{"formula": "TiSn4S5Se5", "case": "neutral S_Se center (site 5 of 5) in a sheet, supercell of 30 atoms", "xc": "HSE06", "calculated max. energy gap near E_F [eV]": 1.160, "calculated ε(lowest unoccupied) − ε(highest occupied) [eV]": 1.160}
{"formula": "LiScC2O6", "sg": "R-3, rhombohedral", "case": "Ge_C center, 1-in-8 replacement", "xc": "HISS", "calculated max. energy gap near E_F [eV]": 6.463, "calculated ε(lowest unoccupied) − ε(highest occupied) [eV]": 6.463}
{"formula": "KCu2NbSe4", "sg": "Pm, monoclinic", "case": "Sb_Se center (next to 1 Cu and 1 Nb), 1-in-16 replacement", "xc": "PBE0", "calculated max. energy gap near E_F [eV]": 1.722, "calculated ε(lowest unoccupied) − ε(highest occupied) [eV]": 1.722, "cell spin magnetic moment [Bohr magnetons]": 1, "maximum site-projected spin moment [Bohr magnetons]": 0.439}
{"formula": "K2NaBP2", "sg": "C2/m", "case": "Ba substituting for K (6-fold site), 1 in 12", "xc": "HSE06", "calculated max. energy gap near E_F [eV]": 1.981, "calculated ε(lowest unoccupied) − ε(highest occupied) [eV]": 0.340, "cell spin magnetic moment [Bohr magnetons]": 1, "maximum site-projected spin moment [Bohr magnetons]": 0.103}
{"formula": "Cd3Zn3S4Se2", "sg": "P-4m2, tetragonal", "xc": "HSE06", "calculated max. energy gap near E_F [eV]": 2.198, "calculated ε(lowest unoccupied) − ε(highest occupied) [eV]": 2.198}
{"formula": "HfSnGe2O8", "sg": "Cmmm, orthorhombic", "xc": "r2SCAN", "calculated max. energy gap near E_F [eV]": 2.563, "calculated ε(lowest unoccupied) − ε(highest occupied) [eV]": 2.563}
{"formula": "Y4Sc3InN8", "sg": "R3m, rhombohedral", "xc": "PBEsol", "calculated max. energy gap near E_F [eV]": 0.267, "calculated ε(lowest unoccupied) − ε(highest occupied) [eV]": 0.267}
{"formula": "SO3", "sg": "P21/c, monoclinic", "case": "Nb_S center, 1-in-8 replacement", "xc": "DD-RSH-CAM", "remark": "doubtful", "calculated max. energy gap near E_F [eV]": 7.099}
{"formula": "Cd5Zn3S7Se", "sg": "P3m1", "xc": "PBEsol", "calculated max. energy gap near E_F [eV]": 0.667, "calculated ε(lowest unoccupied) − ε(highest occupied) [eV]": 0.667}
{"formula": "RbZn2BO3Br2", "sg": "R32, rhombohedral", "xc": "HSE06", "calculated max. energy gap near E_F [eV]": 5.297, "calculated ε(lowest unoccupied) − ε(highest occupied) [eV]": 5.297, "lab value": "optical gap = 5.79 eV (UV absorption edge)"}
{"formula": "Cs3GeF7", "sg": "P4/mbm", "xc": "DD-RSH-CAM", "calculated max. energy gap near E_F [eV]": 10.86, "calculated ε(lowest unoccupied) − ε(highest occupied) [eV]": 10.86}
{"formula": "ZnCN2", "sg": "C2, monoclinic", "case": "As_N center, 1-in-16 replacement", "xc": "PBEsol", "calculated max. energy gap near E_F [eV]": 2.647, "calculated ε(lowest unoccupied) − ε(highest occupied) [eV]": 2.647, "lab value": "undoped ZnCN2 (I-42d): band gap = 4.32 eV (indirect gap)"}
{"formula": "ZrGe2N4", "sg": "R3m, rhombohedral", "xc": "HSE06", "calculated max. energy gap near E_F [eV]": 2.072, "calculated ε(lowest unoccupied) − ε(highest occupied) [eV]": 2.072}
{"formula": "SbSBr", "sg": "Pnma", "case": "neutral S-on-Sb antisite, 24-atom cell", "xc": "r2SCAN+D3(BJ)-ATM", "calculated max. energy gap near E_F [eV]": 0.749, "calculated ε(lowest unoccupied) − ε(highest occupied) [eV]": 0.292, "lab value": "undoped SbSBr (Pnma): band gap = 2.2 eV (single crystal, photoconductivity spectrum)"}
{"formula": "MnGeCl4", "sg": "C2/m, monoclinic", "case": "neutral Cu_i center, supercell of 36 atoms", "xc": "r2SCAN+rVV10", "calculated max. energy gap near E_F [eV]": 1.969, "calculated ε(lowest unoccupied) − ε(highest occupied) [eV]": 0.095}
{"formula": "In2Al2P3As", "sg": "P3m1, trigonal", "case": "neutral V_Al center (next to 1 As and 3 P), supercell of 32 atoms", "xc": "SOGGA", "remark": "doubtful: the moment doesn't fit the electron count, so bands are partly filled on this k-mesh", "calculated max. energy gap near E_F [eV]": 0.867, "calculated ε(lowest unoccupied) − ε(highest occupied) [eV]": 0.000}
{"formula": "ordered Sr0.75Ca0.25O", "sg": "Pm-3m, cubic", "case": "neutral Ca_Sr center, supercell of 32 atoms", "xc": "OFR2", "calculated max. energy gap near E_F [eV]": 3.387, "calculated ε(lowest unoccupied) − ε(highest occupied) [eV]": 3.387}
{"formula": "HfS3", "sg": "P21/m, monoclinic", "case": "Na_Hf center, 1-in-8 replacement", "xc": "DD-r2SCANH", "calculated max. energy gap near E_F [eV]": 0.834, "cell spin magnetic moment [Bohr magnetons]": 1, "maximum site-projected spin moment [Bohr magnetons]": 0.218, "lab value": "undoped HfS3 (ZrSe3 type, P21/m): optical gap = 1.95 eV (diffuse reflectance spectroscopy)"}
{"formula": "CsInBr3", "sg": "R-3, rhombohedral", "case": "Ge_In center (site 1 of 2), 1-in-6 replacement", "xc": "LDA", "remark": "doubtful: the moment doesn't fit the electron count, so bands are partly filled on this k-mesh", "calculated max. energy gap near E_F [eV]": 0.430, "calculated ε(lowest unoccupied) − ε(highest occupied) [eV]": 0.000}
{"formula": "RbNaMg2Bi2", "sg": "P4mm", "case": "Be substituting for Mg, 1 in 8", "xc": "HSE06", "calculated max. energy gap near E_F [eV]": 0.624, "calculated ε(lowest unoccupied) − ε(highest occupied) [eV]": 0.624}
{"formula": "InAl5P2As4", "sg": "Pm, monoclinic", "xc": "HISS", "calculated max. energy gap near E_F [eV]": 1.910, "calculated ε(lowest unoccupied) − ε(highest occupied) [eV]": 1.910}
{"formula": "Sc2SiO5", "sg": "I41/amd, tetragonal", "xc": "r2SCAN+rVV10", "calculated max. energy gap near E_F [eV]": 3.210, "calculated ε(lowest unoccupied) − ε(highest occupied) [eV]": 3.210}
{"formula": "Na5InS4", "sg": "P21/m, monoclinic", "case": "neutral V_S center (site 2 of 3), supercell of 40 atoms", "xc": "MS0", "calculated max. energy gap near E_F [eV]": 2.128, "calculated ε(lowest unoccupied) − ε(highest occupied) [eV]": 2.128}
{"formula": "Rb6Ag6SbSe17", "sg": "C2, monoclinic", "xc": "HSE12", "calculated max. energy gap near E_F [eV]": 1.387, "calculated ε(lowest unoccupied) − ε(highest occupied) [eV]": 1.387, "maximum site-projected spin moment [Bohr magnetons]": 0.480}